Simulation summary

[DFT-HSE06] VRh [P2/m], +2% biaxial strain in the (001) plane (remark: without LO-TO splitting): highest zone-center phonon frequency = 305 cm⁻¹
[r²SCAN+D3(BJ)-ATM] Sr2GeO4 [P21/m] (remark: without LO-TO splitting): highest zone-center phonon frequency = 752 cm⁻¹
[DFT-r2SCAN] NaCaLaCl6 [P3] (remark: without LO-TO splitting): highest zone-center phonon frequency = 241 cm⁻¹
[DFT-r2SCAN] BiCu2Sn4 [R-3m] (remark: without LO-TO splitting): highest zone-center phonon frequency = 158 cm⁻¹
[DFT-PBEsol] Ba2CaS3 [Immm], on the lattice of Ba2SrS3 (remark: without LO-TO splitting): highest zone-center phonon frequency = 212 cm⁻¹
[DFT-r2SCAN] rhombohedral BaBiO3 [R-3], -1.6% uniaxial strain along [0001] (remark: without LO-TO splitting): highest zone-center phonon frequency = 525 cm⁻¹ [measured: unstrained BaBiO3 (monoclinic distorted perovskite, C2/m): highest zone-centre phonon 570 cm⁻¹ (Raman scattering)]
[PET-OMat-S (machine-learned potential)] Cd4HgS3Te2 [R3m] (remark: without LO-TO splitting): highest zone-center phonon frequency = 270 cm⁻¹
[DFT-PBEsol] Na3HgF6 [R3], at 16 GPa (remark: without LO-TO splitting): highest zone-center phonon frequency = 488 cm⁻¹
[PET-OMat-S (machine-learned potential)] In3Ge [I4/mmm] (remark: doubtful: it relaxed to a cell whose proportions differ from the given one's by over 8%; without LO-TO splitting): highest zone-center phonon frequency = 108 cm⁻¹
[DFT-HSE06] LaMo2Si2C [P4/mmm], +2.4% uniaxial strain along [110] (remark: without LO-TO splitting): highest zone-center phonon frequency = 519 cm⁻¹
[DFT (LDA)] ScNi4Cu [F-43m] (remark: without LO-TO splitting): highest zone-center phonon frequency = 428 cm⁻¹
[DFT-HSE06] YNi3Zn2 [P6/mmm] (remark: without LO-TO splitting): highest zone-center phonon frequency = 293 cm⁻¹
[rigid-ion Morse (force field)] Zn2GeO4 [I-42m], on the lattice of Zn2SiO4 (remark: without LO-TO splitting): highest zone-center phonon frequency = 889 cm⁻¹ [measured: unstrained Zn2GeO4 (R-3): highest zone-centre phonon 802 cm⁻¹ (micro-Raman)]
[DFT-PBEsol] SrRu2Si2 [I4/mmm] (remark: without LO-TO splitting): highest zone-center phonon frequency = 397 cm⁻¹
[rev-vdW-DF2] Ba2IrZnN [P4/mmm], +2% uniaxial strain along [110] (remark: without LO-TO splitting): highest zone-center phonon frequency = 786 cm⁻¹
[DFT-r2SCAN] ordered ZnS0.4Se0.6 [I-4m2] (remark: without LO-TO splitting): highest zone-center phonon frequency = 319 cm⁻¹